Computed values

Calculations on CaScCu2Si2 (space group P-3m1) (on the lattice of CaScCu2Ga2) with DFT-PBEsol yield a resistivity ρ at 300 K of 24.2 μΩ·cm. Calculations on Ba2SrAg (space group P4mm) (on the lattice of Ba2SrZn) with DFT-PBEsol yield a resistivity ρ at 300 K of 61.0 μΩ·cm. With DFT (r2SCAN), we obtain for AgCu6Si (space group P-6m2) a resistivity ρ at 300 K of 7.8 μΩ·cm. With DFT-PBEsol, we obtain for Ti2Cu2Si2AsP (space group P4mm) a resistivity ρ at 300 K of 28.8 μΩ·cm. With DFT-PBEsol, we obtain for Hf3ZrTi2N6 (space group P-6m2) a resistivity ρ at 300 K of 17.6 μΩ·cm. With DFT-PBEsol, we obtain for VS (vanadium monosulfide) (space group P-6m2) (on the lattice of TiS) a resistivity ρ at 300 K of 22.9 μΩ·cm. With DFT-PBEsol, we obtain for ZrCuAl (space group P63/mmc) (on the lattice of TiCuAl) a resistivity ρ at 300 K of 35.3 μΩ·cm. Calculations on NiGaAl (space group F-43m) with DFT (r2SCAN) yield a resistivity ρ at 300 K of 6.1 μΩ·cm. When unstrained CuPd (Pm-3m) is measured, the resistivity is 5.48 μΩ cm (polycrystal, 295 K, resistometry). Calculations on CuPd (space group P3m1) (on the lattice of RhPd) with DFT (r2SCAN) yield a resistivity ρ at 300 K of 5.0 μΩ·cm. Calculations on IrB (iridium monoboride) (space group P4/nmm) with DFT (r2SCAN) yield a resistivity ρ at 300 K of 15.3 μΩ·cm. With DFT-PBEsol, we obtain for Ti4C3N (space group Cmmm) a resistivity ρ at 300 K of 12.7 μΩ·cm. With DFT (r2SCAN), we obtain for TiNbGa6 (space group P4/mmm) a resistivity ρ at 300 K of 16.4 μΩ·cm. With DFT-PBEsol, we obtain for Nb4InC2Se (space group P-6m2) a resistivity ρ at 300 K of 22.8 μΩ·cm. Calculations on Sr2CaMg3 (space group P4/mmm) with DFT (r2SCAN) yield a resistivity ρ at 300 K of 16.5 μΩ·cm. Calculations on TaVMoRu (space group F-43m) with DFT-PBEsol yield a resistivity ρ at 300 K of 18.3 μΩ·cm. With DFT-PBEsol, we obtain for SnCu (space group Cmcm) a resistivity ρ at 300 K of 7.4 μΩ·cm. Calculations on Be5Ti (space group P6/mmm) with DFT-PBEsol yield a resistivity ρ at 300 K of 28.6 μΩ·cm. With DFT-PBEsol, we obtain for HfTiCu (space group P4/mmm) a resistivity ρ at 300 K of 41.2 μΩ·cm. Calculations on MgNbZnNi (space group F-43m) with DFT (r2SCAN) yield a resistivity ρ at 300 K of 55.5 μΩ·cm. With DFT (r2SCAN), we obtain for CaTi2Ga4 (space group I4/mmm) a resistivity ρ at 300 K of 49.5 μΩ·cm. With DFT-PBEsol, we obtain for In2NAs (space group R3m) (on the lattice of In2NP) (remark: doubtful) a resistivity ρ at 300 K of 95.1 μΩ·cm. With DFT-PBEsol, we obtain for IrCuAl2 (space group Fm-3m) a resistivity ρ at 300 K of 13.1 μΩ·cm. Calculations on Sr2In (space group I4/mmm) with DFT (r2SCAN) yield a resistivity ρ at 300 K of 33.7 μΩ·cm. With DFT-PBEsol, we obtain for Zr2NbMoC3 (space group R3m) (on the lattice of Ta2NbMoC3) a resistivity ρ at 300 K of 34.9 μΩ·cm.